With AM05, we obtain for Mn₂PtPd₃Ni₆ (Pmm2, No. 25) a magnetic moment per atom of 1.04 μB per atom.

When SiC (F-43m) is measured, the hole mass is 0.45 m_e (3C). Calculations on 3C-silicon carbide (F-43m, No. 216) with GFN1-xTB (tight binding) yield a hole effective mass mh* harmonically averaged over directions of 0.726 m0.

Calculations on PbZnSe₂ (P3m1, No. 156) with HSE06@PBE yield a calculated smallest direct gap of 1.413 eV.

Calculations on TiPt4Te6Se4 (P3m1) (+1.2% biaxial strain in the (0001) plane) with rev-vdW-DF2 yield an average volume per atom of 23.9 Å^3/atom.

In experiments on GeTe (Fm-3m) at ambient pressure, the volume is 27.27 Å³/atom (diffraction). Calculations on α-GeTe (R3m) (at 4 GPa) with SevenNet-l3i5 (machine-learned potential) yield an average volume per atom of 25.4 Å^3/atom.

Calculations on WSiC₂ (P3m1, No. 156) (+1.5% shear strain between [11-20] and [1-100]) with GGA-PBEsol yield a density of states within about 0.2 eV of the Fermi energy of 0.394 states/eV per atom, a strain-induced change in total energy of 0.876 meV per atom and a shear stress of 1.714 GPa.

Calculations on WSTe (P-6m2, No. 187) with PET-OMat-S+D3(BJ) (machine-learned potential) yield an average volume per atom of 20.7 Å^3/atom.

In the lab, GaAs (F-43m) at ambient pressure shows a volume of 22.59 Å³/atom (diffraction). With GFN1-xTB (tight binding), we obtain for zinc-blende gallium(III) arsenide (at 3 GPa) an average volume per atom of 22.9 Å^3/atom.

With LAK, we obtain for HgGeN2 (P-6m2) (on the lattice of HgSiN2) a mean Fermi velocity ⟨vF⟩ of 3.831 10⁵ m/s.

Calculations on CdAl₂O₄ (cadmium aluminate) (Imma, No. 74) with r²SCAN yield a calculated energy gap of 2.83 eV.

With r²SCAN, we obtain for AlIn₂GaAs₄ (P-42m, No. 111) (-0.8% uniaxial strain along [001]) a calculated smallest direct gap of 0.769 eV.

With PET-MAD-S 1.6+D3(BJ) (machine-learned potential), we obtain for InGaAlSb₃ (P3m1, No. 156) an arithmetic mean of the Voigt and Reuss shear moduli of 24.38 GPa, a Hill Young's modulus EH of 62.55 GPa, a C11 of 84.05 GPa, a C12 of 31.26 GPa, a C13 of 26.95 GPa and a C33 of 94.37 GPa.